How well do first-principles methods describe C7H6N4S3 (P-1)?

Volume. Measurements give 12.04 Å³/atom (100 K, diffraction). Calculations give 12.1 Å³/atom with PET-MAD-S 1.6+D3(BJ) (machine-learned potential) and 12.46 Å³/atom with HSE06+D3.